When the (112) surface of Li2HgSnSe4 in I-42m is calculated with r2SCAN+rVV10, the surface energy is 0.6 J/m².
We ran DFT-r2SCAN on a (100) slab of calcium manganese titanium oxide (CaMn3Ti4O12) in Im-3, no. 204 and found that its surface energy is 2.4 J/m².
When FeCo4Al3 in P4/mmm (j: 0.4, double counting: fixed, bands: r2scan, kelvin: 600) is calculated with r2SCAN+DMFT at 600 K with J = 0.4 eV and a fixed double counting, paramagnetic, the paramagnet's gap by DMFT is 0.0 eV, the paramagnet's largest lasting local moment along one axis by DMFT is 1.30 μB and the largest instantaneous local moment along one axis by DMFT is 1.99 μB.
We ran DFT-r2SCAN on yttrium rhodium silicide (YRh2Si2) in I4/mmm, no. 139 and found that its bulk modulus is 165 GPa.
We ran DFT-r2SCAN on a (100) slab of SrTeO3 in P2_1/c, no. 14 and found that its ionization potential is 5.8 eV.
We ran DFT-r2SCAN on a (01-12) slab of Ni3(O2)4 in R-3, no. 148 and found that its surface energy is 0.7 J/m².
We ran DFT-HSE06 on cesium potassium silver arsenide (CsK2Ag3As2) in R-3m, no. 166 and found that its calculated least direct gap is 1.65 eV.
We ran full matrix elements in PBEsol, on HSE06's bands on InSiTe3 in P-31m, no. 162 (carriers: electrons) and found that its electron mobility from full matrix elements is 120 cm²/(V s).
We ran r2SCAN+U on tenorite (CuO) and found that its shear modulus is 29 GPa and its Young's modulus is 80 GPa. Measurements on it find a shear modulus of 47 GPa (polycrystal, measured elastic data extrapolated to full density) and a Young's modulus of 125 GPa (polycrystal, measured elastic data extrapolated to full density).
We ran DFT-HSE06 on Li2SbF5 in Cm, no. 8 and found that its calculated least direct gap is 6.80 eV and its calculated band gap with spin-orbit coupling is 6.50 eV.
When HoFeO3 perovskite is calculated with the RPA on the spins' coupling (on r2SCAN+U's orbitals), the lead of parallel spins by the RPA is -182 meV per magnetic atom and the coupling across one anion by the RPA is -30.3 meV.
We ran DFT-r2SCAN on CaMgGeO4 in Pnma, no. 62 and found that its net magnetic moment is 0.0 μB per atom.
When a (100) slab of half-Heusler ScAuSn in F-43m, no. 216 is calculated with DFT-r2SCAN (remark: may be polar), the surface energy is 1.5 J/m².
We ran a fit to the RPA's screening (on r2SCAN's bands) on magnesium mercury tin phosphide (MgHgSn2P4) in I-4, no. 82 and found that its inverse range of the screening is 1.18 Å⁻¹.
We ran DFT-r2SCAN on iron silicide (Fe11Si5) in Pm-3m, no. 221 and found that its formation energy is -0.2 eV per atom.
When a (101) slab of intermetallic Hf6Fe5Cu in Immm, no. 71 is calculated with DFT-r2SCAN, the work function is 3.9 eV.
We ran DFT-r2SCAN on calcium iron arsenide (CaFe2As2) in I4/mmm, no. 139 (remark: the crystal is unstable) and found that its energy given off on taking up solid S is 2.57 eV per S atom.
When calcium indium antimonide (CaInSb) in P4/nmm, no. 129 is calculated with HSE06 with spin-orbit coupling, the calculated band gap is 0.0 eV.
We ran r2SCAN+rVV10 on antifluorite Li2Te in Fm-3m and found that its bulk modulus is 28 GPa.
We ran DFT-PBEsol on intermetallic NdFe6Ga6 in Immm, no. 71 (compare: mixture) (remark: 4f moments left out) and found that its largest moment on an atom in PBEsol is 1.91 μB.
When lithium molybdenum sulfide (Li2Mo3S4) in P-1, no. 2 is calculated with DFT-r2SCAN, the calculated least direct gap is 1.69 eV.
We ran DFT-r2SCAN on tungsten boride (W3B2) in P4/mbm, no. 127 and found that its volume is 11 Å³ per atom.
We ran DFT-r2SCAN on lanthanum osmium oxide (La4Os6O19) in I23, no. 197 and found that its calculated band gap is 0.0 eV.
When Sc2Se2S in C2/m is calculated with r2SCAN+rVV10, the volume is 23 Å³ per atom.